First-principles data

Q: What does DFT (r2SCAN) give for the (010) face of BaO3 (space group Aea2) (3.6 Å thick film)?
A: The ionization potential is 4.62 eV.

Q: What does hybrid DFT (HSE06) give for the (100) face of VHfTaO6 (space group P4_2nm) (7.1 Å thick film)?
A: The magnetic moment per atom is 0.22 μ_B/atom.

Task: estimate the PBEsol+DMFT result for WCo4Al (space group P-3m1).
Answer: largest long-lived d-shell local moment in the paramagnetic state 0.541 μ_B, largest instantaneous d-electron local moment 1.517 μ_B and quasiparticle mass enhancement factor m*/m_b 1.591

Q: What does DFT-PBEsol give for magnesium tetraphosphide (space group P2_1/c)?
A: The median ħω of optical transitions is 4.101 eV.

Q: What does vdW-DF3-opt1 give for SiCN2 (space group Pmn2_1) (remark: doubtful: it includes the strain energy of another functional's geometry)?
A: The E_form is -0.16 eV/atom.

Q: What does r2SCAN+D4 give for a neutral S vacancy in Be2Hg2STe3 (space group Pmm2) (32-atom simulation cell)?
A: The net μ_spin per cell is 0.000 μ_B and the maximum local spin moment is 0.000 μ_B.

Task: estimate the HSE12s result for Fe3RuZn12 (space group Amm2) (remark: not the ground state; doubtful: it includes the strain energy of another functional's geometry).
Answer: mixing energy relative to RuZn3 and FeZn3 in the I4/mmm structure -31.15 meV atom⁻¹

Q: What does WC give for MgCd3Ga5 (space group Fmm2) (remark: doubtful: it includes the strain energy of another functional's geometry)?
A: The mixing energy relative to MgCd8 and MgGa8 in the I4/mmm structure is 26.47 meV atom⁻¹.

Q: What does DFT (r2SCAN) give for a Hf-for-Cr substitution in TiCr2 (space group Fd-3m) (substituted fraction x = 1/16)?
A: The D(E) averaged from about 0.4 eV below to about 0.4 eV above E_F is 0.729 states/eV per atom.

Q: What does OFR2 give for Pt substituting for Au (8-fold site) in Mg4Au3Bi (space group R-3m) (16.7% Pt)?
A: The D(E) averaged from about 0.4 eV below to about 0.4 eV above E_F is 0.298 states/eV per atom.

Q: What does DFT-PBEsol give for Cd2ZnS2Te (space group Cm)?
A: The unit-cell parameter a is 7.171 Å, the length of lattice vector b is 4.150 Å, the lattice parameter c is 10.39 Å, the mass per unit volume is 5.175 g/cc, the mean nearest-neighbour distance is 2.511 Å and the mean S–neighbor distance (4 nearest neighbors) is 2.505 Å.

Q: What does PET-OMat-S (machine-learned potential) give for a neutral K vacancy in CsKIn2Pb2 (space group P4mm) (vs. pure elements, 24 atoms/cell)?
A: The defect formation enthalpy ΔH_f is 1.05 eV.

Task: estimate the HSE06+D3(BJ) result for HfZr2SnSe8 (space group P-3m1).
Answer: calculated widest band gap in the vicinity of the Fermi level 0.982 eV and calculated energy separation between the highest filled and lowest empty states 0.982 eV

Task: estimate the hybrid DFT (HSE06) result for Mg2HgZnSe4 (space group I-4).
Answer: V/N 26.2 Å3/atom

Q: What does DFT-PBEsol give for the neutral F interstitial in SnSiO4 (space group Cmmm) (24-atom simulation cell)?
A: The net μ_spin per cell is 1 μ_B and the maximum local spin moment is 0.578 μ_B.

Task: estimate the hybrid DFT (HSE06) result for titanium orthosilicate (space group P6_3mc).
Answer: calculated band gap 5.93 eV

Q: What does HSE06+D3 give for an isolated sheet of ZrSnS4 (space group C2/c) (1 ML)?
A: The energy of cleavage is 0.22 J/m².

Task: estimate the HISS result for the (110) face of RuCoCuAl (space group F-43m) (8.2 Å thick film).
Answer: D(E) averaged from about 0.2 eV below to about 0.2 eV above E_F 0.314 states/eV per atom, near-E_F spin polarization 10.67 % and maximum local spin moment 2.061 μ_B

Q: What does hybrid DFT (HSE06) give for the (110) surface of MgLa2Al (space group Fm-3m) (13.5 Å film)?
A: The D(E) averaged from about 0.2 eV below to about 0.2 eV above E_F is 0.739 states/eV per atom.

Task: estimate the SevenNet-0 (machine-learned potential) result for ilmenite-type zinc metagermanate (space group R-3).
Answer: V/N 10.4 Å3/atom

Q: What does DFT (LDA) give for potassium pentaselenide (space group C2/m)?
A: The calculated widest band gap in the vicinity of the Fermi level is 0.587 eV and the calculated energy separation between the highest filled and lowest empty states is 0.587 eV.

Task: estimate the DFT-PBEsol result for Cd4SnS3Te2 (space group R3m).
Answer: softest optical mode frequency at q = 0 (negative if unstable) 36.60 cm⁻¹

Q: What does DFT-PBEsol give for Ag23AuSn8 (space group P4/mmm) (remark: doubtful)?
A: The D(E) averaged from about 0.4 eV below to about 0.4 eV above E_F is 0.287 states/eV per atom.

Q: What does BEEF-vdW give for triiron tetraselenide (space group R-3)?
A: The D(E) averaged from about 0.4 eV below to about 0.4 eV above E_F is 0.665 states/eV per atom, the near-E_F spin polarization is 3.11 % and the maximum local spin moment is 1.485 μ_B.
Measurements on Fe3Se4 (monoclinic Cr3S4 type, C2/m) find an ordered moment of 2.89 μB (powder, for Fe, 4.2 K, neutron diffraction).